At the MACE-MPA-0 (machine-learned potential) level, Ca2ZnO3 in Immm (remark: without LO-TO splitting) shows a highest optical phonon frequency at Γ of 448 cm⁻¹.
At the GGA-PBE level, Y2MnSe4 in Fd-3m (using the Y2ZnSe4 cell parameters) (remark: without LO-TO splitting) shows a highest optical phonon frequency at Γ of 230 cm⁻¹.
At the LDA level, rocksalt tin antimonide (uniaxially strained by +0.5% along [001]) (remark: without LO-TO splitting) shows a highest optical phonon frequency at Γ of 90 cm⁻¹.
According to SevenNet-l3i5 (machine-learned potential), InAlPSb in R3m (-2% biaxial strain in the (0001) plane) (remark: without LO-TO splitting) has a highest optical phonon frequency at Γ of 422 cm⁻¹.
According to MACE-MPA-0 (machine-learned potential), Ni6BAs2 in P-62m (remark: without LO-TO splitting) has a highest optical phonon frequency at Γ of 437 cm⁻¹.
At the PET-OMat-S (machine-learned potential) level, TiHf2TaSi4 in Pmmm (remark: without LO-TO splitting) shows a highest optical phonon frequency at Γ of 363 cm⁻¹.
At the optB88-vdW level, WMoSe2Te2 in P3m1 (uniaxially strained by -2.4% along [1-100]) (remark: without LO-TO splitting) shows a highest optical phonon frequency at Γ of 308 cm⁻¹.
At the vdW-DF-cx level, 1T-titanium diselenide in P-3m1 ((0001)-plane biaxial strain: -0.5%) (remark: without LO-TO splitting) shows a highest optical phonon frequency at Γ of 300 cm⁻¹.
According to BLYP, Zr3Te2S in R32 (+1.6% biaxial strain parallel to (0001), zero out-of-plane strain) (remark: without LO-TO splitting) has a highest optical phonon frequency at Γ of 216 cm⁻¹.
At the GGA-PBE level, lithium bismuthide in P63/mmc (uniaxially strained by -2.4% along [0001]) (remark: without LO-TO splitting) shows a highest optical phonon frequency at Γ of 423 cm⁻¹.
At the PET-OMAD-S (machine-learned potential) level, WMo5N6 in C2/m (remark: without LO-TO splitting) shows a highest optical phonon frequency at Γ of 629 cm⁻¹.
According to GGA-PBE, cubic perovskite cesium calcium chloride (remark: without LO-TO splitting) has a highest optical phonon frequency at Γ of 236 cm⁻¹.
According to GGA-PBE, Mg4V2O9 in P-3c1 (remark: without LO-TO splitting) has a highest optical phonon frequency at Γ of 770 cm⁻¹.
Measurements on Ge0.25Si0.75 (diamond-type random alloy, Fd-3m) find a highest zone-centre phonon of 502 cm⁻¹ (film, 300 K, Raman scattering). At the GGA-PBEsol level, ordered Ge0.25Si0.75 in R3m ((0001)-plane biaxial strain: +1.5%) (remark: without LO-TO splitting) shows a highest optical phonon frequency at Γ of 475 cm⁻¹.
At the GFN1-xTB (tight binding) level, ordered Sn0.125Si0.875 in R3 (at 1.5 gigapascals) (remark: without LO-TO splitting) shows a highest optical phonon frequency at Γ of 475 cm⁻¹.
At the GGA-PBE level, ordered SnS0.5Se0.5 in P4/mmm (uniaxially strained by +1.6% along [100]) (remark: without LO-TO splitting) shows a highest optical phonon frequency at Γ of 92 cm⁻¹.
At the MACE-MPA-0 (machine-learned potential) level, Hf6ZrTaN8 in Fmm2 (remark: without LO-TO splitting) shows a highest optical phonon frequency at Γ of 593 cm⁻¹.
According to GGA-PBE, In2GaAlS6 in P-6m2 (remark: without LO-TO splitting) has a highest optical phonon frequency at Γ of 415 cm⁻¹.
In the lab, unstrained PbSe (NaCl type, Fm-3m) shows a zone-centre TO phonon of 44 cm⁻¹ (77 K). According to revTPSS, rocksalt lead selenide in Fm-3m ((001)-plane biaxial strain: -2%) (remark: without LO-TO splitting) has a highest optical phonon frequency at Γ of 82 cm⁻¹.
Measurements on unstrained TaS2 (2H, P63/mmc) find a highest zone-centre phonon of 400 cm⁻¹ (Raman spectroscopy). According to LDA, 1T-tantalum disulfide (uniaxially strained by +0.5% along [1-100]) (remark: without LO-TO splitting) has a highest optical phonon frequency at Γ of 382 cm⁻¹.
At the GGA-PBE level, Cd5ZnS5Se in P3m1 (at 1.5 gigapascals) (remark: without LO-TO splitting) shows a highest optical phonon frequency at Γ of 295 cm⁻¹.
At the PET-MAD-S 1.6 (machine-learned potential) level, In2AlP2Sb in I-4m2 ((001)-plane biaxial strain: +1.5%) (remark: without LO-TO splitting) shows a highest optical phonon frequency at Γ of 373 cm⁻¹.
At the GGA-PBE level, α-hafnium (remark: without LO-TO splitting) shows a highest optical phonon frequency at Γ of 96 cm⁻¹.
At the SevenNet-0 (machine-learned potential) level, Pb2HfTiO6 in P4mm (remark: without LO-TO splitting) shows a highest optical phonon frequency at Γ of 737 cm⁻¹.
At the PET-OMat-S (machine-learned potential) level, CoRhAl4 in R-3m (remark: without LO-TO splitting) shows a highest optical phonon frequency at Γ of 305 cm⁻¹.
Experimentally, unstrained ZnCO3 (R-3c) has a highest zone-centre phonon of 1408 cm⁻¹ (powder, Raman). According to GGA-PBEsol, smithsonite (zinc carbonate) ((0001)-plane biaxial strain: +0.5%) (remark: without LO-TO splitting) has a highest optical phonon frequency at Γ of 1400 cm⁻¹.
At the GGA-PBE level, tantalum monoboride in Fm-3m (remark: without LO-TO splitting) shows a highest optical phonon frequency at Γ of 583 cm⁻¹.
At the SevenNet-l3i5 (machine-learned potential) level, Ca2CdZnSe4 in P4/mmm (remark: without LO-TO splitting) shows a highest optical phonon frequency at Γ of 216 cm⁻¹.
According to PET-OMAD-S (machine-learned potential), Ga3B3As2Sb4 in Cm (remark: without LO-TO splitting) has a highest optical phonon frequency at Γ of 577 cm⁻¹.
At the GGA-PBEsol level, praseodymium arsenide in Fm-3m (remark: without LO-TO splitting) shows a highest optical phonon frequency at Γ of 163 cm⁻¹.
At the r²SCAN level, C15 TaV2 ((001)-plane biaxial strain: +3.6%) (remark: without LO-TO splitting) shows a highest optical phonon frequency at Γ of 348 cm⁻¹.
At the GGA-PBEsol level, Nb2CGa MAX phase (remark: without LO-TO splitting) shows a highest optical phonon frequency at Γ of 657 cm⁻¹.